AlSiP (R3m, rhombohedral), (112̄0) plane strained biaxially by +1.5% / LDA / V/N: 20.7 Å3/atom
Ru₂YbSi₂ (I4/mmm, tetragonal) / HSE06 / V/N: 16.7 Å3/atom
TaNb2C3 (P-62c) / r²SCAN / V/N: 12.2 Å3/atom
half-Heusler PtTiGe (F4̄3m, cubic) / r²SCAN / V/N: 17.6 Å3/atom
AgAu₂W (P4/mmm, tetragonal) / PBEsol / V/N: 16.4 Å3/atom
Ba2SrAs2O8 (R-3m) / r²SCAN / V/N: 15.3 Å3/atom
Al₂CuLiTe₄ (I4̄, tetragonal) / PBEsol / V/N: 28.0 Å3/atom
lithium aluminum oxide (R3̄m, rhombohedral) / HSE06 / V/N: 9.7 Å3/atom [expt.: LiAlO2 (P41212): volume = 10.43 Å³/atom (345 K, diffraction)]
Sn2S3Te (P-3m1) / optPBE-vdW / V/N: 26.9 Å3/atom
Ga₄Pt₃Ba (P4/mmm, tetragonal) / HSE06 / V/N: 19.9 Å3/atom
SnCaS₂ (P4/mmm, tetragonal), (001) plane strained biaxially by +3% / B3LYP / V/N: 26.3 Å3/atom
GaPd₂Mg (Cmcm, orthorhombic) / AM05 / V/N: 14.8 Å3/atom
Ta2Hf5 (I4/mmm) / HISS / V/N: 21.7 Å3/atom
chromium diarsenide (C2/m, monoclinic), uniaxially strained by +4.5% along [001] / r2SCAN+SOC / V/N: 15.5 Å3/atom
PbZrO3 (R-3) / r2SCAN+rVV10 / V/N: 16.4 Å3/atom [expt.: PbZrO3 (Pbam): volume = 14.27 Å³/atom (100 K, diffraction)]
Cs3RbAg2P2 (Pm) / HSE06 / V/N: 34.8 Å3/atom
RuIrLa₄Ca₄ (I4/mmm, tetragonal) / PBEsol / V/N: 34.9 Å3/atom
ordered Mg₀.₂Cd₀.₈Te (R3m, rhombohedral) / SG4 / V/N: 34.0 Å3/atom
MnCd₂S₃ (P6₃mc, hexagonal) / PET-OMat-S (machine-learned potential) (remark: not the ground state) / V/N: 24.8 Å3/atom
Mg5ZnO6 (P-3m1), +0.75% biaxial strain in the (0001) plane / rigid-ion Morse (force field) / V/N: 9.5 Å3/atom
Mg₂SrN₂ (P3̄m1, trigonal), uniaxially strained by -1.5% along [11̄00] / AM05 / V/N: 14.2 Å3/atom
Al4AsS3 (I4/mmm), +3.6% uniaxial strain along [001] / r²SCAN / V/N: 17.6 Å3/atom
Pb₂ZnBeSbPAs₂ (P1, triclinic) / optPBE-vdW / V/N: 26.9 Å3/atom
Sr₆SiGeO₂ (Imm2, orthorhombic), pressure: 0.5 GPa / PBEsol / V/N: 24.7 Å3/atom